Calculated properties

At the r²SCAN+rVV10 level, HgCuSbSe₃ [Cmc2₁] shows a formation energy of -0.18 eV/atom.
According to DFT-r2SCAN, Rh₂MnMg [Fm-3m] has an energy above competing phases of -10 meV/atom and a states at Fermi level of 0.53 per eV per atom.
At the DFT-r2SCAN level, Ta₂Sr₂O₇ [Cmc2₁] shows a density of 7.00 g/cm³, an energy above competing phases of -11 meV/atom and a cohesive energy of 6.91 eV/atom.
According to r²SCAN+rVV10, LuLaRb₂O₄ [P-3m1] has a net magnetic moment of 0.00 μB/atom.
At the HSE06+D3 level, ordered BiOI₀.₅Br₀.₅ [P4/nmm] shows an energy above competing phases of 1 meV/atom.
According to DFT-r2SCAN, ThLiGe [I4/mmm] has a largest atomic moment of 0.09 μB, a magnetisation of 0.07 T, a size of the spin polarisation at Fermi level of 39 % and a lead of parallel spins over the best other order of 28 meV per magnetic atom.
At the r²SCAN+rVV10 level, CaRb₂Cl₄ [I4/mmm] shows a formation energy of -2.52 eV/atom.
According to DD-r²SCANH with spin-orbit coupling, BaCu2SnS4 [P3121] has an excess of the least direct gap over the band gap by DD-r2SCANH of 0.01 eV.
At the r²SCAN+rVV10 level, Mn₄KAsTe₃ [Cmcm] shows a formation energy of -0.65 eV/atom.
At the DFT-r2SCAN level, Ru₂NaSi₂ [I4/mmm] shows a density of 5.70 g/cm³, an energy above competing phases of 136 meV/atom, a cohesive energy of 4.99 eV/atom and a states at Fermi level of 0.53 per eV per atom.
According to r²SCAN+rVV10, Li2MnSe2 [P-42m] has a density of 3.68 g/cm³ and a cohesive energy of 3.54 eV/atom.
According to DFT-r2SCAN, MoMnMgO₄ [Imm2] has a calculated band gap of 0.37 eV.
At the r²SCAN+rVV10 level, Li₂CO₃ [C2/m] shows a bulk modulus of 43 GPa. Measurements on Li2CO3 (C2/c) find a bulk modulus of 31.5 GPa (powder, high-pressure neutron diffraction).
At the DFT-r2SCAN level, Ti2CO [R-3m] shows a density of 5.14 g/cm³, an energy above competing phases of -64 meV/atom, a cohesive energy of 6.91 eV/atom and a states at Fermi level of 0.41 per eV per atom.
According to DFT-PBE, MnCuF₄ [C2/m] has a volume of 12.7 Å³/atom.
According to DFT-PBE, O'3-NaNiO2 [C2/m] has a net magnetic moment of 0.00 μB/atom.